Calculated properties

[HSE06+D3] Y5Si3 [P63/mcm]: lattice constant a = 8.327 Å, unit-cell parameter c = 6.242 Å [experimental value: a = 8.42 Å]
[RPBE] OsTe₂ (osmium ditelluride) [Pa3̄]: calculated band-gap energy = 0.00 eV
[r2SCANh] β-ferrous sulphate: mean atomic volume = 11.8 Å³/atom [experimental value: volume 11.81 Å³/atom (293 K, diffraction)]
[DFT (PBEsol)] Tl3VS4 [I-43m]: E_form = -0.58 eV per atom
[DFT-LDA] chalcopyrite cadmium tin diphosphide [I4̄2d]: mean atomic volume = 24.4 Å³/atom
[HSE06 hybrid DFT] chalcopyrite cadmium germanium diphosphide [I4̄2d], structure relaxed at the r²SCAN level: calculated minimum vertical gap between the valence and conduction bands = 1.67 eV [experimental value: band gap 1.8 eV (0 K)]
[HSE06 hybrid DFT] gamma-cuprous bromide (remark: without LO-TO splitting): top zone-centre optical mode = 126 cm⁻¹ [experimental value: highest zone-centre phonon 135 cm⁻¹ (77 K, inelastic neutron scattering)]
[vdW-DF2] B2 PdIn: mean atomic volume = 20.3 Å³/atom
[BEEF-vdW] rock-salt lithium chloride: E_form = -1.96 eV per atom [experimental value: formation enthalpy -408.8 kJ/mol (cubic, 298 K)]
[BLYP] MnB₄ (manganese tetraboride) [P2₁/c]: K0 = 242 GPa [experimental value: bulk modulus 254 GPa (monoclinic, Peierls-distorted, synchrotron powder X-ray diffraction in diamond anvil cell)]
[optB88-vdW] Ba₂InSbSe₅ [Cmc2₁]: E_form = -1.26 eV per atom
[r2SCAN+U] rock-salt samarium(II) telluride [Fm3̄m], 4f in valence: calculated minimum vertical gap between the valence and conduction bands = 1.49 eV [experimental value: band gap 0.65 eV]
[HSE06+D3] zinc-blende CuCl [F-43m]: C33 = 61.3 GPa, C44 = 14.2 GPa, C66 = 14.2 GPa [experimental value: C44 13.6 GPa (nantokite)]
[vdW-DF-cx] TiN (titanium mononitride): K0 = 299 GPa [experimental value: bulk modulus 270 GPa (polycrystal, 298 K)]
[rVV10] PbVO2(SeO3)F [Pbca]: E_form = -1.85 eV per atom
[r2SCANh] AlCl3 [C2/m]: mean atomic volume = 23.3 Å³/atom [experimental value: volume 22.09 Å³/atom (diffraction)]
[PBE+D3] α-quartz-type GaAsO4 [P3121]: E_form = -1.49 eV per atom [experimental value: formation enthalpy -240.6 kcal/mol (298 K)]
[SCAN] tetragonal KO2 [I4/mmm]: spin moment per O atom = 0.34 Bohr magnetons
[r2SCAN+rVV10] CeRu₂Si₂ [I4/mmm]: cohesive energy (Ec) = 6.40 eV per atom
[PBE0] B1 lead(II) selenide, cell and ions relaxed in r2SCAN+rVV10: calculated band-gap energy = 1.27 eV [experimental value: band gap 0.27 eV (halite)]
[DFT (PBE)] Mn7SiO12 [I41/acd]: mean atomic volume = 10.6 Å³/atom [experimental value: volume 10.33 Å³/atom (diffraction)]
[r2SCAN+rVV10 with independent particles and r2SCAN+rVV10's gap, at 589 nm] B1 sodium iodide, cell and ions relaxed in r2SCAN+rVV10: index of refraction (n) = 1.93, double refraction = 0.000 [experimental value: refractive index 1.8 (at 490 nm)]
[RPBE] 1:2 ordered perovskite barium magnesium niobium oxide: lattice constant a = 5.883 Å, unit-cell parameter c = 7.218 Å [experimental value: a = 5.774, c = 7.087 Å (diffraction)]
[r2SCAN0] antifluorite dimagnesium stannide: mean atomic volume = 25.5 Å³/atom [experimental value: volume 25.73 Å³/atom (diffraction)]